DFT results

- LiU3O8 [P-6]: HSE06 largest atomic moment 0.88 μB, magnetisation 0.00 T, lead of parallel spins over the best other order -4 meV per magnetic atom
- NdNiGe3 [Cmmm]: r²SCAN bulk modulus 103 GPa
- Mg2ZrTl [P4/mmm]: r²SCAN volume 21.6 Å³ per atom
- AgZnInTe3 [C222_1], (301) face: r2SCAN+rVV10 surface energy 0.44 J/m²
- Ba3In2O6 [I4/mmm]: r²SCAN magnetic moment 0.00 μB per atom
- YBi3Nb12O36 [Cm]: r2SCANh calculated band gap 3.46 eV
- NbMoSe4 [Pmmn]: r2SCAN+rVV10 density 6.50 g/cm³, energy above competing phases 16 meV/atom, cohesive energy 4.80 eV/atom
- FeNbO4 [C2/m]: r2SCAN+rVV10 volume 12.7 Å³ per atom; vs observed: volume 12.11 Å³/atom (diffraction)
- Zr15WO32 [P1]: r²SCAN shear modulus 93 GPa, Young's modulus 242 GPa
- Be2Sn2As3P [C2]: DD-RSH-CAM with spin-orbit coupling calculated band gap 1.28 eV
- monoclinic Cu2SiS3: HSE06 with spin-orbit coupling excess of the least direct gap over the band gap by HSE06 with spin-orbit coupling 0.00 eV, narrowing of HSE06's band gap by spin-orbit coupling 0.01 eV
- CoCrO4 [Cmcm]: HSE06 calculated band gap 2.60 eV